Simulation summary

formula	space group	case	theory	remark	result	observed
cubic IrRhCuSi	F-43m, cubic	neutral V_{Si}, 32-atom supercell, referenced to the pure elements	r2SCAN+SOC	-	formation energy 3.79 eV	-
monoclinic In4AlPAs4	Cm, monoclinic	neutral Ar_{i}, periodic cell with 30 atoms	r2SCAN meta-GGA	-	maximum host-atom displacement 0.232 Å	-
(100) tetragonal Zr4PtCu surface	I422, tetragonal	6.6 Å thick	r2SCAN+SOC	-	computed band gap E_g 0.00 eV	-
ZnMoO4	P2/c	-	HSE06 hybrid DFT	-	computed lowest direct band-gap energy E_dir 3.771 eV	optical gap 3.17 eV (at an unstated temperature, by optical absorption, on a powder of microcrystals)
hexagonal Ca2VIr3	P6_3/mmc, hexagonal	-	PET-OMAD-S (machine-learned potential)	-	ΔE_f -0.44 eV per atom	-
(110) cubic Ba2SrCa surface	F-43m, cubic	16.6 Å thick	r2SCAN+SOC	doubtful	average DOS within approximately ±0.2 eV of the Fermi level 1.465 states/eV per atom	-
trigonal Ba3HfFe2O9	P-3m1, trigonal	neutral V_{O} (next to 2 Fe), periodic cell with 30 atoms	DFT (PBEsol)	doubtful: the moment doesn't fit the electron count, so bands are partly filled on this k-mesh	cell spin magnetic moment 15.82 μ_B; largest on-site spin moment 3.294 μ_B	-
triclinic Mg2SiGeO6	P1, triclinic	neutral V_{Mg} (6-fold site), periodic cell with 30 atoms	rev-vdW-DF2	doubtful	computed largest eigenvalue gap in the neighborhood of the Fermi level 0.819 eV	-
Sc2S3	C2/c	neutral Sc vacancy (site 2 of 2), 30-atom cell, Sc-rich	HSE06 hybrid DFT	doubtful: it includes the strain energy of another functional's geometry	formation energy 9.80 eV	-
monoclinic CaB2F8	C2/m, monoclinic	-	r2SCAN+rVV10	-	m_e* 0.90 mₑ	-
triclinic NaIBr3	P-1, triclinic	-	HSE06 hybrid DFT	-	computed band gap E_g 2.57 eV	-
tetragonal Ca4Pd3Sb8	P-4m2, tetragonal	Au_{Pd} (site 2 of 3), 1 of 6 replaced	r2SCAN meta-GGA	-	substitutional energy 0.69 eV	-
BiIn3Se6	P21/m	(010) surface, 8.3 Å film	DFT-LDA	doubtful: it includes the strain energy of another functional's geometry	surface energy 0.39 J/m^2	-
tetragonal RhSn2	I4/mcm, tetragonal	Ir_{Rh}, 1 of 8 replaced	WC	-	average DOS within approximately ±0.4 eV of the Fermi level 0.385 states/eV per atom	-
(110) monoclinic LaCN2F surface	P2_1/m, monoclinic	9.4 Å thick	HSE06 hybrid DFT	-	surface energy 0.49 J/m^2	-
tetragonal Sr2Pd5P2	P4/mmm, tetragonal	Ba_{Sr} (16-fold site), 1 of 8 replaced	HSE06 hybrid DFT	-	average DOS within approximately ±0.4 eV of the Fermi level 0.326 states/eV per atom	-
tetragonal Co3GaAl2	P4/mmm, tetragonal	Pb_{Ga}, 1 of 4 replaced	DFT (PBEsol)	-	substitutional energy 3.09 eV	-
monoclinic HfSn2S5Se	Cm, monoclinic	-	r2SCAN+D3(BJ)	-	direction-averaged hole mass m_h (harmonic mean) 0.694 mₑ; mixing enthalpy with respect to Cm Hf3S5Se and Cm Sn3S5Se 30.33 meV per atom	-
orthorhombic TaNbRu4Rh2	Pmm2, orthorhombic	neutral V_{Ru} (site 4 of 4), periodic cell with 32 atoms	HSE06 hybrid DFT	-	average DOS within approximately ±0.4 eV of the Fermi level 0.710 states/eV per atom	-
NaMgSb	P4/nmm	(101) surface, 11.8 Å film	DFT (PBEsol)	-	IP 4.67 eV	-
A15 Nb3Sn	-	-	HISS	-	average DOS within approximately ±0.4 eV of the Fermi level 0.927 states/eV per atom	-
rhombohedral CsBiSTe	R3m, rhombohedral	-	r2SCAN meta-GGA	-	m_e* 0.19 mₑ	-
monoclinic CuInTeS	Cc, monoclinic	-	HSE12	doubtful: it includes the strain energy of another functional's geometry	mixing enthalpy with respect to I-42d CuInS2 and I-42d CuInTe2 27.70 meV per atom	-
orthorhombic Nb4Mo2Si3Ge	Amm2, orthorhombic	-	DFT (PBEsol)	-	average DOS within approximately ±0.4 eV of the Fermi level 0.632 states/eV per atom; polycrystalline shear modulus in the Voigt-Reuss-Hill approximation 122.1 GPa; modulus of elasticity (Hill average) 307.8 GPa; highest Γ-point phonon frequency of the simulation cell 458.2 1/cm; mixing enthalpy with respect to P4/mbm Nb2MoSi2 and P4/mbm Nb2MoGe2 0.555 meV per atom; polycrystalline Poisson's ratio ν (Hill average) 0.260	-